Calculations on AsCuTe in Pnma, orthorhombic with rev-vdW-DF2 yield an average volume per atom of 25.0 A^3/atom.
With HSE, we obtain for Be₂MgP₂ in P-3m1, trigonal an average volume per atom of 14.2 A^3/atom.
Calculations on Ba₂GeP₂ in P2₁/c, monoclinic with HSEsol yield an average volume per atom of 28.7 A^3/atom.
Calculations on CaAl9TiO15(BO3) in P63/m with r²SCAN yield an average volume per atom of 9.1 A^3/atom.
Calculations on Ca₂S₅Sb₂ in P2₁/c, monoclinic with r²SCAN+rVV10 yield an average volume per atom of 25.1 A^3/atom. When it is measured, the volume is 25.33 Å³/atom (diffraction).
With r²SCAN+U, we obtain for AgCoPO4 in P-1 an average volume per atom of 11.7 A^3/atom. When it is measured, the volume is 11.54 Å³/atom (diffraction).
Calculations on CaO₁₀V₄ in P-1, triclinic with r²SCAN+U yield an average volume per atom of 13.4 A^3/atom.
Calculations on La₂O₆W in Pmn2₁, orthorhombic with r²SCAN yield an average volume per atom of 15.1 A^3/atom. In the lab, it shows a volume of 15.04 Å³/atom (298 K, diffraction).